Computed values

LiMnO4 [Cmcm]
functional: HSE06
lattice parameter a: 5.478 angstrom
cell parameter along the b axis: 8.391 angstrom
c: 6.543 angstrom
observed: a = 5.514, b = 8.398, c = 6.359 Å (diffraction, on the paper's own axes)

RhAu2Zn3 [P4/mmm]
functional: r²SCAN
lattice parameter a: 2.999 angstrom
c: 9.901 angstrom
calculated density: 12.92 g/cm^3
nearest-neighbor distance averaged over all atoms: 2.659 angstrom
mean Au–neighbor distance (14 nearest neighbors): 2.906 angstrom

chalcopyrite CdGeAs2 [I-42d]
functional: PBEsol
lattice parameter a: 5.963 angstrom
c: 11.28 angstrom
observed: a = 5.943, c = 11.217 Å (chalcopyrite, 298 K)

ScHf2Zn9 [C2/m]
functional: r²SCAN
lattice parameter a: 8.961 angstrom
cell parameter along the b axis: 5.169 angstrom
c: 8.723 angstrom
calculated density: 8.669 g/cm^3
nearest-neighbor distance averaged over all atoms: 2.637 angstrom
β angle of the conventional unit cell: 110.1 deg

TaRe3S4Te4 [R3m], point defect Sb_Ta, site fraction 1/4
functional: r²SCAN
lattice parameter a: 7.109 angstrom
c: 18.84 angstrom
average bond length at the dopant site (3 nearest neighbors): 2.662 angstrom
volumetric strain based on volume per atom: 2.517 %

WRu2Ni [P4/mmm]
functional: r²SCAN
lattice parameter a: 3.818 angstrom
c: 3.648 angstrom

CuGa2AsS2 [I-4m2], point defect Ge_Ga, site fraction 1/10
functional: PBEsol
lattice parameter a: 3.858 angstrom
c: 16.05 angstrom
average bond length at the dopant site (4 nearest neighbors): 2.452 angstrom
volumetric strain based on volume per atom: 0.854 %

NaBC [P6_3/mmc], point defect Si_B, site fraction 1/18
functional: r²SCAN
lattice parameter a: 2.829 angstrom
average bond length at the dopant site (3 nearest neighbors): 1.783 angstrom